Benchmark for ScAuGe (P63mc)

Lattice constant c. Measurements give 6.846 Å (X-ray diffraction) and 6.847 Å (Guinier powder X-ray diffraction). Calculations give 6.916 Å with r²SCAN, 6.786 Å with GGA-PBEsol and 6.905 Å with GGA-PBE.

Lattice constant a. Experiment gives 4.308 Å (Guinier powder X-ray diffraction) and 4.308 Å (X-ray diffraction). Calculations give 4.365 Å with GGA-PBE, 4.325 Å with r²SCAN and 4.31 Å with GGA-PBEsol.

Resistivity at 300 K. Experiment gives 60 μΩ cm (polycrystal, 300 K). Calculations give 52.8 μΩ cm with GGA-PBEsol.

Volume. Measurements give 18.34 Å³/atom (diffraction). Calculations give 18.57 Å³/atom with MS-PBEl, 17.74 Å³/atom with DFT-LDA, 18.18 Å³/atom with AM05, 19.02 Å³/atom with GGA-PBE, 18.65 Å³/atom with r²SCAN, 18.42 Å³/atom with r²SCAN+rVV10, 19.4 Å³/atom with revPBE, 19.1 Å³/atom with SevenNet-l3i5 (machine-learned potential), 18.86 Å³/atom with MACE-MPA-0 (machine-learned potential), 18.79 Å³/atom with rev-vdW-DF2, 18.16 Å³/atom with PET-OMAD-S (machine-learned potential), 19.12 Å³/atom with SevenNet-0 (machine-learned potential), 18.61 Å³/atom with HSE and 18.2 Å³/atom with GGA-PBEsol.